DFT results

r2SCAN predicts that LiFeMoO₄Cl in No. 11 has a calculated least direct gap of 0.49 eV.
PBE gives Na₂LiTaO₄ in No. 15 a calculated least direct gap of 4.74 eV.
HSE06 predicts that Li2TiSiO5 in P4/nmm has a calculated least direct gap of 5.59 eV.
HSE06 gives Cs2KInCl6 in Fm-3m a calculated least direct gap of 5.18 eV.
HSE06 predicts that ZrS₂I₂ in No. 12 has a calculated least direct gap of 2.16 eV.
HSE06 gives HgTaO₃ in No. 162 a calculated least direct gap of 3.55 eV.
PBE predicts that TlCrCl3 in C2/c has a calculated least direct gap of 0.87 eV.
r²SCAN+U gives KNiCl₃ in No. 62 a calculated least direct gap of 2.71 eV.
HSE06 gives BaSrTi2O6 in Cm a calculated least direct gap of 3.97 eV. As measured, BaSrTi2O6 (alloy, Pm-3m) has a smallest direct gap of 3.96 eV (film, optical transmittance).
r²SCANh gives MnO₂ in No. 141 a calculated least direct gap of 2.03 eV and a density of 4.81 g/cm³. Experiment gives MnO2 (P42/mnm) a band gap of 0.26 eV (powder). Experiment gives MnO2 (pyrolusite (beta, rutile type), P42/mnm) a density of 5 g/cm³ (approximate value).
r2SCAN predicts that Cs4CrAgAs3 in P21/m has a calculated least direct gap of 1.04 eV.
HSE06 predicts that AlSeCl₇ in No. 143 has a calculated least direct gap of 3.51 eV.